Simulation summary

With revTPSS, we obtain for zircon-type YCrO<sub>4</sub> a net magnetic moment μ of 0.17 μB/atom.
With optB88-vdW, we obtain for C14 TiCr<sub>2</sub> in P6<sub>3</sub>/mmc, hexagonal a net magnetic moment μ of 0.00 μB/atom.
Calculations on inverse Heusler Fe<sub>2</sub>CoSi with r2SCAN+D3 yield a net magnetic moment μ of 1.29 μB/atom. In the lab, it shows a saturation moment per atom of 1.3 μB (polycrystal, 1.8 K, SQUID magnetometry).
Calculations on Ni2ZrAl in Fm-3m with HSEsol yield a net magnetic moment μ of 0.22 μB/atom.